DFT results

According to vdW-DF2, PdAs in Cmc2$_{1}$ has a volume of 20.4 Å³ per atom. At the PET-OMAD-S (machine-learned potential) level, WTaC$_{2}$ in P4/mmm shows a volume of 10.6 Å³ per atom. At the DFT (PBE) level, Fe2Pt3Ni3 in Cmmm (at 15 GPa) shows a volume of 12.4 Å³ per atom. According to PBE+D3(BJ), LiInP$_{2}$O$_{6}$ in C2 has a volume of 11.9 Å³ per atom. According to DFT (PBEsol), Ba$_{2}$AlNbO$_{6}$ (barium aluminum niobate) in P4/mmm has a volume of 12.8 Å³ per atom. At the PBE+D3(BJ) level, Sn$_{3}$SSe$_{5}$ in P3m1 shows a volume of 24.9 Å³ per atom. According to PET-OMAD-S (machine-learned potential), ordered GaSb$_{0.25}$As$_{0.75}$ in P$\bar{4}$3m has a volume of 24.1 Å³ per atom. According to GFN1-xTB (tight binding), GeSi$_{3}$C$_{3}$Sn in Pmm2 has a volume of 13.8 Å³ per atom. According to PET-OMat-S (machine-learned potential), ordered PbSe$_{0.5}$Te$_{0.5}$ in P4/mmm (at 1.5 GPa) has a volume of 31.8 Å³ per atom. At the PET-OMAD-S (machine-learned potential) level, Hf$_{3}$Al$_{4}$C$_{6}$ in R$\bar{3}$m (-2.25% biaxial strain in the (0001) plane) shows a volume of 11.4 Å³ per atom. According to DFT (PBEsol), Bi$_{3}$Ni$_{4}$Sb in P$\bar{6}$m2 has a volume of 18.4 Å³ per atom. According to rigid-ion Morse (force field), BaCaTi2O6 in Imm2 (+2% biaxial strain in the (001) plane) (remark: doubtful) has a volume of 12.5 Å³ per atom. According to MACE-MPA-0 (machine-learned potential), Mo$_{3}$Nb in R$\bar{3}$m has a volume of 16.3 Å³ per atom. According to PET-OMat-S (machine-learned potential), WS$_{3}$ (tungsten trisulfide) in Imma (-1% biaxial strain in the (010) plane) has a volume of 19.7 Å³ per atom. According to DFT (r2SCAN), MgCd2Se3 in P21 (+1% uniaxial strain along [010]) has a volume of 28.1 Å³ per atom. According to DFT-LDA, 8H-zinc sulfide (-1% biaxial strain in the (0001) plane) has a volume of 18.7 Å³ per atom. In the lab, unstrained ZnS (8-layer polytype, P63mc) shows a volume of 19.71 Å³/atom (diffraction).